DFT results

Sc substituting for Mo (site 2 of 2) in WTiMo2S8 (Pmm2) (1 in 4) was studied in HSE06+D3(BJ) (remark: doubtful: it includes the strain energy of another functional's geometry), where its energy of substitution equals -0.53 eV. Within HSE06, a neutral Sn vacancy defect (6-fold site) in ordered K₀.₅Na₀.₅SnCl₃ (R3, no. 146) (40-atom simulation cell) (remark: doubtful) is found to have a theoretical maximum gap around the Fermi energy of 1.273 eV. Within HSE06, a Sb-for-Al substitution in gahnite (Al₂O₄Zn) (on 1 of 16 sublattice sites) is found to have a lattice parameter a of 8.161 angstrom, a doped-site bond distance d_avg, averaged over the 6 nearest neighbours of 2.217 angstrom and an atomic volume change ΔΩ/Ω_0 of 2.991 %. the (100) AgPS surface (Pnma, no. 62) (11.8 Å thick) was studied in HISS (remark: doubtful: it includes the strain energy of another functional's geometry), where its E_surf equals 0.23 J/m2. Within LDA, the (100) surface of Rb2CdFCl3 (Immm) (11.1 Å film) is found to have an ionization energy of 6.14 eV. Within LDA, InLa₄MgPt₄ (P4/m, no. 83) is found to have a volume of 23.3 Å^3/atom. Within r2SCAN0, neutral Ga on the In site in ordered In₀.₅Ga₀.₅BN₂ (I4̄2m, no. 121) (72-atom simulation cell) is found to have a theoretical maximum gap around the Fermi energy of 4.417 eV and a theoretical E_LUMO − E_HOMO of 4.417 eV. Within r2SCAN, a Rb-for-Ba substitution in ordered Ba₀.₅Sr₀.₅Hf₀.₅Zr₀.₅O₃ (P2₁, no. 4) (on 1 of 4 sublattice sites) (remark: doubtful: it includes the strain energy of another functional's geometry) is found to have an energy of substitution of 4.84 eV. the (001) CdPb₄S₅ surface (I4/m, no. 87) (11.7 Å thick) was studied in LDA, where its ionization energy equals 4.82 eV. the (100) CrGeO₄ surface (I4₁md, no. 109) (9.3 Å thick) was studied in r2SCAN, where its average nearest-neighbor distance equals 1.820 angstrom, its film thickness t from the outermost nuclear positions equals 8.650 angstrom and its minimum distance between any two atoms equals 1.677 angstrom. Within HSE06, the (010) Ba₄Cl₄Si surface (C2/m, no. 12) (9.3 Å thick) is found to have a theoretical E_g^dir of 0.812 eV. A Zr-for-Sc substitution (11-fold site) in P₂RuSc₆ (P31m, no. 157) (on 1 of 18 sublattice sites) was studied in r2SCAN, where its energy of substitution equals -0.10 eV. Within HSE06, the (010) Al₃CuY₂ surface (Cm, no. 8) (4.4 Å thick) is found to have a theoretical VBM–CBM gap of 0.00 eV. Within PBEsol, the (100) perovskite CrInO₃ surface (10.7 Å thick) (remark: not the ground state; doubtful) is found to have a vacuum work function of 4.64 eV. A B-for-Cu substitution in CuO₃Si (Pmma, no. 51) (on 1 of 8 sublattice sites) was studied in r2SCAN+D3(BJ) (remark: not the ground state), where its theoretical maximum gap around the Fermi energy equals 1.389 eV and its theoretical E_LUMO − E_HOMO equals 0.000 eV. Experimentally, undoped CuO3Si (dehydrated dioptase, R-3) has a band gap of 3.52 eV (powder, 300 K, UV-VIS reflectance). Ca substituting for In in In2Ge2O7 (Fd-3m) (1 in 8) was studied in HSE06 (remark: doubtful: it includes the strain energy of another functional's geometry), where its energy of substitution equals -1.13 eV.